Simulation summary

crystal; space group; functional; remark; volume [Å³ per atom]; experiment
Ba5Nb4O15; P-3m1; GGA-PBEsol; -; 14.1; volume 14.28 Å³/atom (298 K, diffraction)
Cs2AgAuTe2; P-6m2; GGA-PBEsol; -; 35.8; -
Mo3Se2S2Te2; Cm; rVV10; -; 22.0; -
CaZn2O3; Immm; GGA-PBEsol; -; 11.5; -
Ga4Se3S2; C2/m; MACE-MPA-0 (machine-learned potential); -; 21.6; -
CoPS; P21/c; r²SCAN+rVV10; -; 13.3; -
Cs2Bi2O5; P1; GGA-PBEsol; doubtful: a reported test of magnetic order or of stability may not show what is said of it; 23.3; -
SrPbTe2; P-31m; SevenNet-l3i5 (machine-learned potential); -; 37.3; -
Nb3Cu2Al4; C2/m; SG4; -; 15.2; -
Ba2CN2Br2; C2/m; GGA-PBEsol; -; 25.8; -
Ca4Pd3PtIn2; P1; PET-OMAD-S (machine-learned potential); -; 22.3; -
Ti3MoRh; Cmcm; GGA-PBEsol; -; 15.0; -
Nb3S; Pm-3n; r²SCAN; -; 16.2; -
Pt2Cu; Pnma; PET-OMAD-S (machine-learned potential); -; 14.0; -
Rb2PdP2; Cmcm; MACE-MPA-0 (machine-learned potential); -; 29.9; -
NbRh2Zn; I4/mmm; GGA-PBEsol; -; 14.3; -